Computed values

| crystal | space group | system | observed | theory | mean atomic volume [Å³ per atom] |
|---|---|---|---|---|---|
| B2 rhodium aluminide | - | - | - | rVV10 | 14 |
| CuAu-ordered Ga₀.₅Al₀.₅N | - | pressure: 3 GPa | - | DFT (r2SCAN) | 11 |
| cubic strontium tin oxide (Sr₆SnO₈) | Fm3̄m | - | - | rigid-ion Morse (force field) | 18 |
| tetragonal K₂Ti₂F₄Br₃Cl | I4mm | - | - | DFT (r2SCAN) | 22 |
| tetragonal copper bismuth sulfide (Cu₃BiS₄) | I4̄2m | - | - | DFT (PBEsol) | 20 |
| Lu2In2GaN5 | R-3m | - | - | r²SCAN+D3(BJ) | 12 |
| rhombohedral zinc tin bromide (ZnSnBr₆) | R3̄ | - | - | PET-MAD-S 1.6+D3(BJ) (machine-learned potential) | 27 |
| rhombohedral SrCaNBr | R3̄m | - | - | SCAN+rVV10 | 22 |
| monoclinic Ag₂HgGeSe₃Te | Cm | pressure: 4 GPa | - | DFT-LDA | 24 |
| tetragonal ordered CdS₀.₈Se₀.₂ | I4̄ | - | - | DFT-LDA | 25 |
| ZrTiB4 | P6/mmm | 1 + 1 superlattice | - | N12 | 9 |
| In2SiO | I-42d | - | - | MACE-MPA-0 (machine-learned potential) | 22 |
| hexagonal lead monotelluride | P6₃/mmc | under biaxial strain of +1.2% in the (112̄0) plane | unstrained PbTe (Fm-3m): volume = 33.90 Å³/atom (diffraction) | rev-vdW-DF2 | 37 |
| orthorhombic BNT | Imm2 | - | - | MACE-MPA-0 (machine-learned potential) | 12 |
| orthorhombic Mo₄SiCN₂ | Pmm2 | - | - | DFT (r2SCAN) | 11 |
| monoclinic scandium indium aluminum nitride (Sc₂InAlN₄) | C2/m | - | - | PET-OMAD-S+D3(BJ) (machine-learned potential) | 11 |
| CaAl2O4 | P21/m | -1.6% biaxial strain in the (001) plane | unstrained CaAl2O4 (P21/c): volume = 12.73 Å³/atom (diffraction) | SevenNet-0 (machine-learned potential) | 10 |
| tetragonal ordered InAs₀.₆Sb₀.₄ | I4̄m2 | - | - | DFT (r2SCAN) | 31 |
| tetragonal cesium strontium antimonide (CsSrSb) | P4/nmm | - | - | DFT (r2SCAN) | 49 |
| hexagonal lithium silver telluride (LiAgTe) | P6̄m2 | - | - | hybrid DFT (HSE06) | 26 |
| PtAlSi | F-43m | - | - | PET-OMAD-S (machine-learned potential) | 16 |
| hexagonal intermetallic K₂NaBi | P6₃/mmc | under biaxial strain of -1% in the (0001) plane | - | hybrid DFT (HSE06) | 39 |
| 1T-hafnium(IV) selenide | P3̄m1 | +0.8% axial strain in the [11̄00] direction | - | vdW-DF3-opt1 | 25 |
| orthorhombic Hf₄N₄SO | Cmmm | - | - | DFT (PBEsol) | 18 |